Calculated properties

At the DFT (r2SCAN) level, NaCuS [No. 129] (+2% (001) biaxial strain) shows an electron effective mass of 0.17 m0. At the DFT (PBE) level, Hf₃TiO₈ [No. 121] shows a lowest optical-branch frequency at the BZ center (negative for an imaginary mode) of 51.12 cm^-1. According to DFT (PBE), Ba₂BiNbO₆ [No. 123] (with the lattice vectors of Sr₂BiNbO₆) has a calculated band-gap energy of 0.00 eV. Measurements on Ba2BiNbO6 (double perovskite, R-3) find a band gap of 2.8 eV (film, 300 K, UV-vis-NIR absorption). At the DFT (LDA) level, Ti₄ZnSnN₂ [No. 187] (+0.5% (0001) biaxial strain) shows a calculated band-gap energy of 0.00 eV. At the DFT (LDA) level, Si3As4 [P-43m] (on the lattice of Ge3As4) shows an orientationally averaged effective hole mass (harmonic average) of 0.354 m0, a G_VRH of 34.79 GPa, a Hill-averaged Young's modulus of 83.94 GPa, an elastic stiffness coefficient c11 of 83.56 GPa and an elastic stiffness coefficient c12 of 29.74 GPa. According to AM05, Hf₂ZrTiO₈ [No. 111] (remark: doubtful: it includes the strain energy of another functional's geometry) has an E_f of -3.44 eV atom⁻¹. At the GFN1-xTB (tight binding) level, Sn [Ia-3] (+1% uniaxial strain along [001]) shows an energy difference ΔE with respect to the unstrained lattice of 0.285 meV atom⁻¹ and a uniaxial stress (tension positive) of 0.313 GPa. According to MACE-MPA-0 (machine-learned potential), Li₆MgO₄ [No. 186] (remark: without LO-TO splitting) has a highest-frequency Γ mode without LO–TO splitting of 678 cm^-1. At the DFT (PBE) level, AlP [No. 216] (with the lattice vectors of AlAs) shows a calculated band-gap energy of 1.79 eV. Experiment gives unstrained AlP (F-43m) a band gap of 2.5 eV (0 K). At the DFT (PBE) level, BaSi₂ [No. 191] shows an E_f of -0.33 eV atom⁻¹. As measured, BaSi2 (Pnma) has a formation enthalpy of -36.6 kcal/mol, or -0.529 eV/atom (298 K). According to DFT (PBEsol), AuSn₂ [No. 225] has a bulk elastic modulus of 72 GPa. According to GFN1-xTB (tight binding), In₃Ga₂BN₆ [No. 156] has a lowest optical-branch frequency at the BZ center (negative for an imaginary mode) of -256.9 cm^-1. According to DFT (r2SCAN), Cs₂LiSbI₆ [No. 225] (+0.75% (001) biaxial strain) (remark: doubtful) has an orientationally averaged effective hole mass (harmonic average) of 0.931 m0. According to PBE+D3(BJ), LiBiI₄ [No. 74] ((001) in-plane biaxial strain of +1%, no out-of-plane cell relaxation) has a calculated lowest direct band-gap energy E_dir of 1.779 eV. At the DFT (LDA) level, RbKH₄N₂ [No. 6] (uniaxially strained by +1.5% along [100], zero transverse strain) shows an energy difference ΔE with respect to the unstrained lattice of 0.187 meV atom⁻¹ and a uniaxial stress (tension positive) of 0.593 GPa. According to MACE-MPA-0+D3(BJ) (machine-learned potential), SnS2 [Fd-3m] has a volume of 22.7 Å³/atom.